Simulation summary

| formula | space group | functional | atomic volume [A^3/atom] | experimental value |
|---|---|---|---|---|
| Ba5AlMo2O11 | Pnma | r2SCAN+U | 16.2 | - |
| CuPtTe₄ | P2/m, #10 | r2SCAN+rVV10 | 24.3 | - |
| In2P2O7 | P21/c | r2SCAN | 14.7 | volume = 14.54 Å³/atom (diffraction) |
| CsH₆LiZn₂ | C2/c, #15 | r2SCAN | 16.7 | - |
| CsNp₂RhS₄ | Cmcm, #63 | r2SCAN | 25.0 | - |
| Au₉LaPd₃ | C2/m, #12 | r2SCAN | 18.6 | - |
| CaInIrZn | C2/m, #12 | r2SCAN | 20.9 | - |
| ThCu4Si3 | P4/mmm | r2SCAN | 15.5 | - |
| Mg2PdAl | P63/mmc | r2SCAN | 18.0 | - |
| CaSn₄Sr₂Zn₃ | P4̄m2, #115 | r2SCAN | 26.7 | - |
| Li2TiV2O6 | P-1 | r2SCAN+U | 9.9 | - |
| MnNa₃Se₆V₂ | C2/m, #12 | r2SCAN | 21.0 | - |
| MnZn₁₅ | P6̄m2, #187 | r2SCAN | 14.1 | - |
| F₇Fr₃Mo | P4/mbm, #127 | r2SCAN+U | 22.2 | - |
| Ag7TeSe3 | Cm | r2SCAN | 23.4 | - |
| Au₄BiLa₂Zn | P3̄m1, #164 | r2SCAN | 24.0 | - |
| YCoGa | C2/m | r2SCAN | 18.8 | - |
| Ag₄Ca₅Pd | P4/mmm, #123 | r2SCAN | 24.2 | - |
| CuGe₂LaRh | I4̄m2, #119 | r2SCAN | 18.5 | - |
| CuNiSe2 | Pc | r2SCAN | 16.8 | - |
| KNaPuBr6 | P-31c | r2SCAN+rVV10 | 35.2 | - |
| Hf₄Ni₂S | C2/m, #12 | r2SCAN | 17.6 | - |
| As₃Cd₄Cs | R3̄m, #166 | r2SCAN+rVV10 | 27.7 | As3Cd4Cs (P4/mmm): volume = 27.29 Å³/atom (200 K, diffraction) |
| MgO₂₀Ti₁₁ | Pm, #6 | r2SCAN+U | 11.7 | - |